Computed values

compound  space group  case  functional  remark  result  measured
HfOS  P213  (001) surface, 5.7 Å film  PW91  doubtful: it includes the strain energy of another functional's geometry  surface formation energy 1.33 J/m^2  -
ordered Ge$_{0.7}$Si$_{0.3}$  Imm2, no. 44  -  GGA-PBEsol  -  E$_f$ 0.01 eV atom⁻¹  -
B2 KCl  -  -  PBE+D4  -  E$_f$ -2.05 eV atom⁻¹  KCl (Fm-3m): formation enthalpy = -104.4 kcal/mol, or -2.264 eV/atom (from solid metal and gaseous halogen)
Sc$_2$GaAl$_3$N$_6$ (scandium gallium aluminum nitride)  C2/m, no. 12  -  PET-OMAD-S (machine-learned potential)  -  G$_{Hill}$ 153.2 GPa; Hill Young's modulus E$_H$ 372.3 GPa; Γ-point frequency of the computational cell's topmost phonon branch 674.1 1/cm; ΔH$_{mix}$ relative to ScAlN$_2$ (R$\bar{3}$m) and GaAlN$_2$ (R$\bar{3}$m) 8.015 meV per atom  -
(111) vacancy-ordered double perovskite Cs$_2$TeCl$_6$ surface  -  12.1 Å film  GGA-PBEsol  -  surface formation energy 0.06 J/m^2  -
Si$_2$GeC  P6$_3$mc, no. 186  -  SevenNet-0 (machine-learned potential)  doubtful: it relaxed to a cell whose proportions differ from the given one's by over 8%  average volume per atom 14.8 Å³ per atom  -
Nb2MoCN2  P-6m2  -  GGA-PBE  without LO-TO splitting  top zone-centre optical mode 673 1/cm  -
BiSbSeTe$_2$  -  sheet  BLYP+D3  -  electron affinity χ 3.98 eV  -
Ta$_3$VO$_{10}$ (tantalum vanadium oxide)  Pm, no. 6  N incorporated on the O sublattice (site 6 of 10), 10% N  WC  -  total magnetic moment per cell 1 μB; max. atomic spin moment m$_s$ 0.884 μB  -
ThGeTe  I4/mmm, no. 139  -  SevenNet-l3i5 (machine-learned potential)  -  C44 31.95 GPa; VRH Poisson's ratio 0.307  -
Ag12AlSiSb2  Fmm2  -  PET-MAD-S 1.6 (machine-learned potential)  -  E$_f$ 0.09 eV atom⁻¹  -
HfSnSe$_2$S$_2$  -  sheet  GGA-PBE  -  mixing enthalpy ΔH$_{mix}$ with respect to HfSnS$_4$ and HfSnSe$_4$ in the same 2D structure 3.685 meV per atom  -
alpha-Ga$_2$O$_3$  -  -  GGA-PBE  doubtful: it includes the strain energy of another functional's geometry  E$_f$ -1.77 eV atom⁻¹  Ga2O3 (β, monoclinic, C2/m): formation enthalpy = -1089.1 kJ/mol
ZrTaB$_2$ (zirconium tantalum boride)  R$\bar{3}$m, no. 166  -  GGA-PBE  -  elastic Debye temperature θ$_D$ 508.6 K  -
ZrTiO4  Pmc21  neutral Ti vacancy, 24-atom cell  GGA-PBE  doubtful: the moment doesn't fit the electron count, so bands are partly filled on this k-mesh  total magnetic moment per cell 2.494 μB; max. atomic spin moment m$_s$ 0.714 μB  -
ordered Hf$_{0.5}$Ti$_{0.5}$O$_2$  P2$_1$2$_1$2, no. 18  neutral vacancy on the O sublattice (next to 1 Hf and 2 Ti), 24-atom cell  GGA-PBEsol  -  calculated largest spacing between adjacent energy levels near the Fermi level 2.617 eV; calculated HOMO-LUMO gap 0.241 eV  Hf0.5Ti0.5O2 (orthorhombic, Pbcn): optical gap = 3.42 eV (nanostructure, nanocrystalline sputtered film, allowed indirect transition, optical transmission)
InSb (indium antimonide)  -  (110) surface, 11.7 Å film  GGA-PBE  -  surface formation energy 0.36 J/m^2  -
(010) intermetallic TaW surface  Cmmm, no. 65  13.8 Å film  GGA-PBE  -  density of states within about 0.2 eV of the Fermi energy 0.866 states/eV per atom  -
LiNbO$_3$ (lithium niobium oxide)  R3m, no. 160  -  GGA-PBEsol  -  average volume per atom 12.3 Å³ per atom  LiNbO3 (R3c): volume = 10.62 Å³/atom (293 K, diffraction)
dhcp Co  P63/mmc  (0001) surface, 18.2 Å film  GGA-PBE  -  workfunction 4.96 eV  Co (hcp, P63/mmc): work function = 5.1 eV ((0001) face, 300 K, photoemission)
zinc-blende GaAs  F-43m  (110) surface, 14.2 Å film  HSE06@PBE  -  calculated minimum direct energy gap 1.307 eV  bulk GaAs (sphalerite, F-43m): band gap = 1.43 eV (at Γ)
BiSbTe$_3$  R3m, no. 160  sheet, 2 layers  PBE+D3(BJ)  -  cleavage energy E$_{cl}$ 0.47 J/m^2  -
HfMoN$_2$ (hafnium molybdenum nitride)  P$\bar{6}$m2, no. 187  -  LDA  doubtful: it includes the strain energy of another functional's geometry  E$_f$ -1.29 eV atom⁻¹  -
Sn3GeTe2S2Se4  -  sheet  PW91  -  density of states within about 0.4 eV of the Fermi energy 0.233 states/eV per atom  -